GGA-PBEsol predicts that Al<sub>6</sub>PtNi<sub>3</sub>Ru<sub>2</sub> (Cm) has a volume of 13 Å^3/atom. SevenNet-0 (machine-learned potential) gives Na<sub>3</sub>KSe<sub>2</sub> (C2/m) a volume of 30 Å^3/atom. PBE+U predicts that BiSbV<sub>2</sub>O<sub>8</sub> (P422) has a volume of 13 Å^3/atom. GGA-PBE gives Ba3CdFe2O6 (C2/m) a volume of 16 Å^3/atom. vdW-DF-cx gives Bi<sub>2</sub>O<sub>2</sub>BrCl (Imma) a volume of 20 Å^3/atom. PET-OMat-S (machine-learned potential) gives PbCdSnTe2Se (Cm) a volume of 31 Å^3/atom. DFT-LDA predicts that CdZn<sub>4</sub>Mg<sub>3</sub>S<sub>8</sub> (Pm) has a volume of 20 Å^3/atom. GGA-PBE predicts that SnMg<sub>2</sub>GeN<sub>4</sub> (Pc) has a volume of 13 Å^3/atom. GGA-PBE predicts that Mg<sub>2</sub>SSe (P-4m2) has a volume of 26 Å^3/atom. PET-MAD-S 1.6 (machine-learned potential) predicts that ZrSiC<sub>2</sub> (Cm) has a volume of 13 Å^3/atom. When AuCa2N (Cmcm) is measured, the volume is 19.89 Å³/atom (diffraction). GGA-PBEsol gives AuCa<sub>2</sub>N (Cmcm) a volume of 19 Å^3/atom. GGA-PBEsol gives BiSrBa (Imm2) a volume of 41 Å^3/atom. In the lab, GaInO3 (P63/mmc) shows a volume of 11.42 Å³/atom (diffraction). TPSS gives monoclinic GaInO<sub>3</sub> a volume of 12 Å^3/atom. SevenNet-0 (machine-learned potential) gives IrTiO<sub>4</sub> (Cmmm) a volume of 11 Å^3/atom. r2SCAN meta-GGA predicts that SnGeO4 (P2) has a volume of 16 Å^3/atom. Measurements on In4Te3 (Pnnm) find a volume of 31.62 Å³/atom (diffraction). PET-OMAD-S (machine-learned potential) predicts that tetraindium tritelluride (In<sub>4</sub>Te<sub>3</sub>) (R-3m) has a volume of 29 Å^3/atom. Experimentally, Ta2C (P-3m1) has a volume of 13.77 Å³/atom (293 K, diffraction). GGA-PBEsol predicts that tantalum hemicarbide (Ta<sub>2</sub>C) (P-31m) has a volume of 14 Å^3/atom. GGA-PBE predicts that Sc<sub>3</sub>GaO<sub>6</sub> (R3) has a volume of 11 Å^3/atom. SevenNet-l3i5 (machine-learned potential) predicts that AlLiPI (R3m) has a volume of 27 Å^3/atom. Experiment gives SiO2 (C2221) a volume of 15.08 Å³/atom (diffraction). PBE+D3 predicts that orthorhombic tridymite (silica) (C222<sub>1</sub>) has a volume of 15 Å^3/atom. Measurements on PbHfO3 (Pbam) find a volume of 14.12 Å³/atom (diffraction). DFT-LDA predicts that lead hafnate (PbHfO<sub>3</sub>) (P4mm) has a volume of 14 Å^3/atom. SevenNet-0 (machine-learned potential) predicts that TiZrHfN<sub>3</sub> (Imm2) has a volume of 11 Å^3/atom. Measurements on As2S3 (P21/c) find a volume of 23.38 Å³/atom (diffraction). PBE+D3(BJ) gives arsenic trisulfide (As<sub>2</sub>S<sub>3</sub>) (P2<sub>1</sub>/c) a volume of 22 Å^3/atom. SevenNet-l3i5 (machine-learned potential) predicts that GaAuMg<sub>2</sub>Li<sub>4</sub> (R3m) has a volume of 17 Å^3/atom. GGA-PBE gives ordered K$_{0.5}$Rb$_{0.5}$Au (Fm-3m) a volume of 35 Å^3/atom. GGA-PBEsol gives Si2CGe (Cm) a volume of 15 Å^3/atom. MACE-MPA-0 (machine-learned potential) predicts that TiGeO<sub>4</sub> (Pmn2<sub>1</sub>) has a volume of 10 Å^3/atom. PET-OMat-S (machine-learned potential) gives NiAuSb<sub>2</sub> (P-3m1) a volume of 21 Å^3/atom. PET-MAD-S 1.6+D3(BJ) (machine-learned potential) gives CaSeO3 (Pnma) a volume of 14 Å^3/atom. PET-OMat-S (machine-learned potential) predicts that Co2Pd (P-3m1) has a volume of 13 Å^3/atom. MACE-MPA-0 (machine-learned potential) predicts that Ga<sub>4</sub>Sb<sub>3</sub>As (P-43m) has a volume of 28 Å^3/atom. In experiments on OsSi (P213), the volume is 13.22 Å³/atom (diffraction). GGA-PBE gives B20 osmium monosilicide a volume of 14 Å^3/atom.